Calculated properties

NiAs-type AlAs (P6_3/mmc, No. 194) / r2SCAN / volume 18 Å³/atom [experimental value: AlAs (F-43m): volume 22.67 Å³/atom (diffraction)]
BaB2O3F2 (P31m, No. 157) / rev-vdW-DF2 / volume 11 Å³/atom
PdAu3Sn6 (P3m1, No. 156) / MACE-MPA-0 (machine-learned potential) / volume 24 Å³/atom
Ba4Pd4Li3CuZn4 (R3m) / PET-OMat-S (machine-learned potential) / volume 25 Å³/atom
MnCoFe2 (P4/mmm, No. 123) / MACE-MPA-0 (machine-learned potential) / volume 11 Å³/atom
Hf4Fe4Au2Rh2AlIn3 (Fmm2, No. 42) / PBEsol (remark: doubtful) / volume 16 Å³/atom
Ni2PdAgIn2 (Amm2) / PBEsol / volume 17 Å³/atom
Y5ScSb6 (C2/m) / PET-OMat-S (machine-learned potential) / volume 29 Å³/atom
Ti12HfIn3 (Imm2, No. 44) / r2SCAN / volume 18 Å³/atom
Cs2InBiBr6 (Fm-3m, No. 225) / PET-MAD-S 1.6+D3(BJ) (machine-learned potential) / volume 40 Å³/atom
PdSi2 (C2/m) / PET-OMat-S (machine-learned potential) / volume 16 Å³/atom
wurtzite-stannite Cu2ZnSiS4, -0.75% uniaxial deformation along [001] / HSE06 / volume 18 Å³/atom [experimental value: unstrained Cu2ZnSiS4 (Pmn21): volume 18.26 Å³/atom (296 K, diffraction)]
Zr2PbC MAX phase / r2SCAN / volume 19 Å³/atom
Ca5Bi2O2 (P4/mmm, No. 123) / PET-MAD-S 1.6 (machine-learned potential) / volume 24 Å³/atom
Pt3Ni4 (R3, No. 146) / HSE06 / volume 13 Å³/atom
CoNi2Cu2Al5 (P4mm, No. 99) / PET-OMat-S (machine-learned potential) / volume 12 Å³/atom
Bi3Se4 (R-3m, No. 166), at 2 GPa / r²SCAN+D3(BJ) / volume 28 Å³/atom [experimental value: Bi3Se4 (R-3m) at ambient pressure: volume 29.67 Å³/atom (diffraction)]
Pd5Cu (P-6m2, No. 187) / HSE06 / volume 15 Å³/atom
TiAgAl (P6_3/mmc, No. 194) / SG4 / volume 16 Å³/atom
KRb3Li4Te4 (I4mm, No. 107), -0.5% biaxial strain parallel to (001) / HSE06 / volume 32 Å³/atom
CeIr3 (R-3m, No. 166), -0.8% uniaxial deformation along [11-20] / BEEF-vdW / volume 18 Å³/atom [experimental value: unstrained CeIr3 (R-3m): volume 17.65 Å³/atom (diffraction)]
Li2ZnGeSe4 (I-42m, No. 121) / HSE06 / volume 23 Å³/atom [experimental value: Li2ZnGeSe4 (Pc): volume 23.15 Å³/atom (296 K, diffraction)]
Cu2ZnSnS4 (Fmm2, No. 42) / PBEsol / volume 19 Å³/atom [experimental value: Cu2ZnSnS4 (I-4): volume 20.02 Å³/atom (293 K, diffraction)]
rutile-type RuO2, +1% biaxial strain parallel to (110) / PBEsol / volume 10 Å³/atom [experimental value: unstrained RuO2 (P42/mnm): volume 10.46 Å³/atom (diffraction)]
Pb5SnZnSe7 (R3m, No. 160), +2% uniaxial deformation along [0001] / BEEF-vdW / volume 30 Å³/atom
Be2Zn2STe3 (Pmm2, No. 25), at 0.5 GPa / PBEsol / volume 22 Å³/atom
PbTaNbO6 (P-1, No. 2), P-1-type order, 67% pairs of dissimilar atoms / PBEsol (remark: doubtful: it relaxed to a cell whose proportions differ from the given one's by over 8%) / volume 15 Å³/atom
NbS2 (R-3m), +2.4% biaxial strain in the (0001) plane / GFN1-xTB (tight binding) / volume 17 Å³/atom
Mg3Cd2BeSe6 (P3m1, No. 156) / SG4 / volume 25 Å³/atom
Ge3SeS5 (R3, No. 146) / r²SCAN+D3(BJ) / volume 20 Å³/atom
4Hb-TaSe2 (P6_3/mmc, No. 194), +2.4% biaxial strain parallel to (10-10) / r²SCAN+D3(BJ) / volume 23 Å³/atom [experimental value: unstrained TaSe2 (P63/mmc): volume 21.67 Å³/atom (diffraction)]
Mg2TiVIr2Zn2 (P-4m2) / SOGGA / volume 14 Å³/atom